DFT results

r2SCAN+U+rVV10 gives B$_{2}$MoO$_{6}$ (space group Pbcm, No. 57) a formation enthalpy of -2.22 eV per atom.
r2SCAN+rVV10 gives GdIS (space group Pmmn, No. 59) an E$_{exf}$ (no vdW term) of 1.6 meV/Å^2.
DFT-r2SCAN gives NiAu2O2 (space group R-3m) (remark: with spin-orbit coupling) a formation energy with respect to competing phases of 52 meV per atom.
DFT-r2SCAN gives C$_{6}$Ge$_{2}$Nb$_{7}$ (space group R-3m, No. 166) a cell volume per atom of 12.7 Å³/atom.
DFT-PBEsol predicts that BaHfN$_{2}$ (space group P4/nmm, No. 129) has a calculated minimum direct band gap of 1.14 eV. As measured, it has a smallest direct gap of 2.18 eV (298 K, diffuse reflectance).
the study of adsorption in HSE06 (starting from r2SCAN's structures) gives the (102) surface plane of As$_{4}$BeSi$_{2}$Zn (space group C2, No. 5) a CO adsorption energy (HSE06) of -0.75 eV.
DFT-HSE06 predicts that bismuth sesquioxide (Bi$_{2}$O$_{3}$) (space group Pa-3, No. 205) (non-spin-polarized) has a calculated band gap of 4.02 eV. Experimentally, Bi2O3 (phase not stated) has a band gap of 2.8 eV (n-type electrode).
DFT-r2SCAN gives the (310) surface of Zr2Ir (space group I4/mcm) an electron work function of 3.58 eV.
learned potential, on a structure that it relaxed and DFT didn't gives the (210) surface plane of NbSi (space group Pnma, No. 62) (slab: large) a H adsorption energy from a machine-learned potential (geometry optimized with that potential, not DFT) of 0.07 eV.
DFT-r2SCAN predicts that CsHf$_{2}$N$_{6}$Zr$_{3}$ (space group P-3m1, No. 164) has a cell volume per atom of 13.6 Å³/atom.
r2SCAN+rVV10 predicts that the (11-20) surface plane of Ba$_{3}$S$_{7}$SnTi (space group P6$_{3}$, No. 173) has a valence band maximum below the vacuum level of 3.80 eV.
r2SCAN+rVV10 predicts that Na$_{2}$PbSe$_{3}$SnSrTe (space group R3m, No. 160) has a total magnetic moment per atom of 0.00 μB per atom.
r2SCAN+rVV10 predicts that the (100) surface plane of InO$_{6}$TeTl (space group Cmmm, No. 65) has a surface energy γ of 1.25 J/m².
G0W0 with spin-orbit coupling gives Ba$_{2}$S$_{4}$Sn (space group P2$_{1}$/c, No. 14) a calculated band gap of 3.56 eV.
HISS predicts that Ba$_{19}$Se$_{21}$ (space group P-1, No. 2) has a calculated HISS band gap of 3.20 eV and a calculated HISS minimum direct gap minus fundamental gap of 0.00 eV.
DFT-r2SCAN gives LiScTiO4 (space group P4122) an electronic contribution to the dielectric constant from r2SCAN of 4.18.
DFT-r2SCAN gives FGaH$_{2}$O$_{2}$ (space group C2, No. 5) a DOS effective mass of electrons m$_{de}$ of 0.42 mₑ, a DOS effective mass m$_{d}$* for holes of 11.15 mₑ, a smallest splitting between the lowest and next conduction bands near the conduction band minimum of 4.65 eV, an electron effective mass in the lightest direction of 0.39 mₑ, a largest principal value of the conduction-band effective mass tensor of 0.44 mₑ and an energy separation between the CBM and the opposite-spin conduction band edge of 0.00 eV.
DFT-r2SCAN gives Mg$_{6}$O$_{7}$ (space group P4/mmm, No. 123) a calculated minimum direct band gap of 2.64 eV.
DFT-r2SCAN predicts that the He$_{i}$ defect in trihafnium tetranitride (Hf$_{3}$N$_{4}$) (space group P6$_{3}$/m, No. 176) has a binding energy of an extra helium atom to the host lattice of -0.06 eV, a volume change on inserting one He atom of 0.3 Å³ and a difference in total cell magnetic moment (with minus without one interstitial He atom) of 0.00 μB.
rev-vdW-DF2 predicts that ArXe$_{35}$ (space group P-6m2, No. 187) has a cell volume per atom of 59.6 Å³/atom.
DD-r2SCANH predicts that F$_{6}$N$_{3}$P$_{3}$ (space group Pnma, No. 62) has a calculated band gap of 10.81 eV.
DFT-HSE06 predicts that 6H-strontium manganese trioxide (space group P6$_{3}$/mmc, No. 194) has a calculated band gap of 3.10 eV. In the lab, SrMnO3 (4H hexagonal perovskite, P63/mmc) shows a band gap of 2.5 eV (film, UV-Vis transmission).
DFT-r2SCAN gives Os$_{2}$TaZr (space group Fm-3m, No. 225) a rigidity modulus of 67 GPa and a Young modulus of 185 GPa.
DFT-PBEsol predicts that the (10-3) surface plane of Ga$_{2}$S$_{8}$SrY$_{9}$ (space group P2/m, No. 10) has an electron work function of 2.99 eV.